1. ZnSiN2 (zinc silicon nitride) (P3m1, no. 156), -2% (0001) biaxial strain: PET-OMat-S (machine-learned potential) V/N 10.4 Å³ per atom
2. α-B (R-3m), -2.4% biaxial strain in the (10-10) plane: r2SCAN computed minimum direct band gap 1.854 eV [experimental value: B (amorphous): smallest direct gap = 2.08 eV (298 K, onset of direct absorption, tentative assignment, 0.37 um film, optical absorption)]
3. ordered HgTe0.25S0.75 (P-43m, no. 215): LDA V/N 26.7 Å³ per atom
4. B1 lanthanum monophosphide: r2SCAN lattice parameter a 6.071 Å, crystal density 5.042 g/cm³, avg. NN distance rNN 3.036 Å, shortest center-to-vertex distance in the P coordination polyhedron 3.036 Å, longest P–neighbour distance in the first coordination sphere 3.036 Å [experimental value: a = 6.02 Å (cubic), density = 5.18 g/cm³ (cubic)]
5. rock salt zirconium(III) nitride (Fm-3m, no. 225): r2SCAN mean density of states in a window of roughly ±0.2 eV centred on EF 0.324 states/eV per atom, mean carrier speed at the Fermi energy 10.47 10⁵ m/s, direction-averaged ωp 8.908 eV, orientation-averaged ρλ product 6.685 10⁻¹⁶ Ω m² [experimental value: ZrN (Fm-3m): plasma energy = 8.07 eV (at room temperature, by spectroscopic ellipsometry, on an epitaxial film)]
6. AuCu3-type LaPd3: PBEsol V/N 17.9 Å³ per atom [experimental value: volume = 18.89 Å³/atom (diffraction)]
7. BeZnS2 (P-4m2, no. 115): LDA formation energy from the elements -1.03 eV/atom
8. wurtzite boron monophosphide: HSE06 computed minimum direct band gap 3.634 eV [experimental value: BP (F-43m): smallest direct gap = 4.25 eV (film, photo- and electroreflectance)]
9. hawleyite (cadmium monosulfide), pressure: 4 GPa: HSE06 computed minimum direct band gap 2.001 eV [experimental value: CdS (sphalerite, F-43m) at ambient pressure: band gap = 2.42 eV (298 K)]
10. BN (boron nitride) (P-6m2, no. 187): rev-vdW-DF2 lattice parameter a 2.512 Å, lattice parameter c 6.518 Å, crystal density 2.313 g/cm³, avg. NN distance rNN 1.450 Å, shortest center-to-vertex distance in the N coordination polyhedron 1.450 Å, longest N–neighbour distance in the first coordination sphere 1.450 Å [experimental value: a = 2.504, c = 6.674 Å (α-BN, graphite type); BN (cubic (borazon), F-43m): density = 3.45 g/cm³ (single crystal)]
11. Si2As2O (Cmc2_1, no. 36): PBE0@PBE computed minimum direct band gap 2.517 eV
12. AlB2N2P (P3m1, no. 156): r2SCAN0 computed band gap 1.74 eV
13. NiPtCu2 (I4/mmm, no. 139): PBEsol crystal density 13.08 g/cm³, avg. NN distance rNN 2.568 Å, lattice parameter a 3.632 Å, lattice parameter c 7.330 Å, average Pt-site bond length (12 nearest neighbors) 2.576 Å
14. Mg3ZnO4 (P4/mmm), -0.8% biaxial strain in the (001) plane: PBE computed minimum direct band gap 3.651 eV
15. CaF2-type cobalt disilicide, -3% uniaxial deformation along [001], cell otherwise fixed: r2SCAN electron-phonon resistivity at 300 K 8.2 micro-ohm cm [experimental value: unstrained CoSi2 (fluorite, Fm-3m): resistivity = 15 μΩ cm (298 K, approximate)]
16. wurtzite ZnS (P63mc): PBEsol (remark: without LO-TO splitting) top zone-centre optical mode 339 1/cm [experimental value: ZnS (F-43m): highest zone-centre phonon = 277 cm⁻¹ (Raman scattering at room temperature)]
17. Ti3WAl2C2 (P3m1, no. 156): WC mean density of states in a window of roughly ±0.2 eV centred on EF 0.356 states/eV per atom
18. SrZn5 (P6/mmm, no. 191): WC mean density of states in a window of roughly ±0.2 eV centred on EF 0.375 states/eV per atom
19. ordered YSc0.5Ga0.5N2 (R-3m, no. 166): PET-OMAD-S (machine-learned potential) bulk modulus K 180 GPa
20. TiAgCuAl (P4mm): r2SCAN V/N 15.0 Å³ per atom
21. antifluorite dilithium selenide (Fm-3m, no. 225), uniaxial strain ∥ [111]: -1%: WC computed band gap 2.77 eV
22. NaCl-type tin antimonide: PET-OMAD-S (machine-learned potential) (remark: without LO-TO splitting) top zone-centre optical mode 83 1/cm
23. ordered BaTe0.75Se0.25 (Pm-3m, no. 221): PBE (remark: doubtful: it includes the strain energy of another functional's geometry) BaSe–BaTe mixing energy (Fm-3m endmembers as reference) 15.31 meV per atom
24. beta-PdCu: EAM (force field) C11 126.6 GPa, C12 146.1 GPa, C44 80.21 GPa